[r2SCAN] LuMoO4Br (P-1) (remark: without LO-TO splitting): maximum zone-center phonon frequency (no LO-TO splitting) = 959 cm⁻¹
[PET-MAD-S 1.6 (machine-learned potential)] NaGaSe2 (I-42d) (remark: without LO-TO splitting): maximum zone-center phonon frequency (no LO-TO splitting) = 251 cm⁻¹
[r2SCAN] beryllium telluride (BeTe) (F-43m), uniaxial strain ∥ [110]: -0.75% (remark: without LO-TO splitting): maximum zone-center phonon frequency (no LO-TO splitting) = 462 cm⁻¹ [experiment: BeTe (F-43m): highest zone-centre phonon 461 cm⁻¹ (film, Raman scattering)]
[r2SCAN] LaCuO (P4/nmm) (remark: without LO-TO splitting): maximum zone-center phonon frequency (no LO-TO splitting) = 462 cm⁻¹
[PBEsol] W2RuAl3 (P63/mmc) (remark: without LO-TO splitting): maximum zone-center phonon frequency (no LO-TO splitting) = 581 cm⁻¹
[r2SCAN] MgCdPd3Si (R3m) (remark: without LO-TO splitting): maximum zone-center phonon frequency (no LO-TO splitting) = 352 cm⁻¹
[PBEsol] BaAg2S2 (I41/amd) (remark: without LO-TO splitting): maximum zone-center phonon frequency (no LO-TO splitting) = 344 cm⁻¹
[SevenNet-0 (machine-learned potential)] SnSbO2I (I4mm) (remark: without LO-TO splitting): maximum zone-center phonon frequency (no LO-TO splitting) = 409 cm⁻¹
[HISS+SOC] K3AuI2 (I4/mmm) (remark: without LO-TO splitting): maximum zone-center phonon frequency (no LO-TO splitting) = 111 cm⁻¹
[PBEsol] MgCr2O5 (Cmcm) (remark: without LO-TO splitting): maximum zone-center phonon frequency (no LO-TO splitting) = 974 cm⁻¹
[rVV10] V2CdCl6 (C2/m) (remark: not the ground state; without LO-TO splitting): maximum zone-center phonon frequency (no LO-TO splitting) = 273 cm⁻¹
[PBEsol] HP-bismuth oxide (P31c), under biaxial strain of -1.6% in the (10-10) plane (remark: without LO-TO splitting): maximum zone-center phonon frequency (no LO-TO splitting) = 541 cm⁻¹
[PBEsol] BaCuSn (P-6m2) (remark: without LO-TO splitting): maximum zone-center phonon frequency (no LO-TO splitting) = 189 cm⁻¹
[PBEsol] Si3C2Ge (Imm2) (remark: without LO-TO splitting): maximum zone-center phonon frequency (no LO-TO splitting) = 759 cm⁻¹
[PBEsol] zinc-blende GaN (F-43m), at 8 GPa (remark: without LO-TO splitting): maximum zone-center phonon frequency (no LO-TO splitting) = 565 cm⁻¹ [experiment: GaN (F-43m) at ambient pressure: highest zone-centre phonon 552 cm⁻¹]
[PET-OMat-S (machine-learned potential)] W3TiC2Si2 (P3m1) (remark: without LO-TO splitting): maximum zone-center phonon frequency (no LO-TO splitting) = 631 cm⁻¹
[r2SCAN+D3(BJ)] HfSn2O6 (P-31m), uniaxial strain ∥ [0001]: +2.4% (remark: without LO-TO splitting): maximum zone-center phonon frequency (no LO-TO splitting) = 724 cm⁻¹
[r2SCAN] cubic ruthenium ditelluride, under an applied pressure of 1 GPa (remark: without LO-TO splitting): maximum zone-center phonon frequency (no LO-TO splitting) = 232 cm⁻¹ [experiment: RuTe2 (Pa-3) at ambient pressure: highest zone-centre phonon 247 cm⁻¹ (single crystal, 80 K, far-infrared reflectance peak)]
[PBEsol] In3AlP4 (Pm) (remark: without LO-TO splitting): maximum zone-center phonon frequency (no LO-TO splitting) = 410 cm⁻¹
[Stillinger-Weber (force field)] CdZn4Te5 (R3m) (remark: without LO-TO splitting): maximum zone-center phonon frequency (no LO-TO splitting) = 275 cm⁻¹
[LDA] Ru2Si (Fm-3m) (remark: without LO-TO splitting): maximum zone-center phonon frequency (no LO-TO splitting) = 412 cm⁻¹
[r2SCAN] In6AlAs6Sb (R3m) (remark: without LO-TO splitting): maximum zone-center phonon frequency (no LO-TO splitting) = 355 cm⁻¹
[r2SCAN] LaInO3 (P63/mmc), -2% uniaxial strain along [11-20] (remark: without LO-TO splitting): maximum zone-center phonon frequency (no LO-TO splitting) = 633 cm⁻¹
[HSE06] CaMgAl (Imma) (remark: without LO-TO splitting): maximum zone-center phonon frequency (no LO-TO splitting) = 328 cm⁻¹
[PET-OMat-S (machine-learned potential)] InVO2 (R-3m), shear strain of +1.5% between the [0001] and [1-100] directions (remark: without LO-TO splitting): maximum zone-center phonon frequency (no LO-TO splitting) = 523 cm⁻¹
[PBEsol] α-silver aluminate, under biaxial strain of +1.6% in the (10-10) plane (remark: without LO-TO splitting): maximum zone-center phonon frequency (no LO-TO splitting) = 662 cm⁻¹ [experiment: unstrained AgAlO2 (3-layer polytype, R-3m): highest zone-centre phonon 711 cm⁻¹ (powder, Raman)]
[PET-OMat-S (machine-learned potential)] CsMg4P3 (P4/mmm) (remark: without LO-TO splitting): maximum zone-center phonon frequency (no LO-TO splitting) = 351 cm⁻¹
[PBEsol] MgZnO2 (P4/nmm), uniaxial strain ∥ [100]: +1.5% (remark: without LO-TO splitting): maximum zone-center phonon frequency (no LO-TO splitting) = 570 cm⁻¹
[PET-MAD-S 1.6 (machine-learned potential)] In4GaP4As (Imm2) (remark: without LO-TO splitting): maximum zone-center phonon frequency (no LO-TO splitting) = 346 cm⁻¹
[PBEsol] In4Sb3Bi (Amm2) (remark: without LO-TO splitting): maximum zone-center phonon frequency (no LO-TO splitting) = 169 cm⁻¹
[PBEsol+SOC] KZn4P2As (P4/mmm), on the lattice of RbZn4P2As (remark: without LO-TO splitting): maximum zone-center phonon frequency (no LO-TO splitting) = 305 cm⁻¹
[LDA] rhombohedral Sb (R-3m), +1.12% shear strain between [1-100] and [0001] (remark: without LO-TO splitting): maximum zone-center phonon frequency (no LO-TO splitting) = 148 cm⁻¹ [experiment: unstrained Sb (R-3m): highest zone-centre phonon 155.8 cm⁻¹ (single crystal, 7 K, femtosecond pump-probe reflectivity)]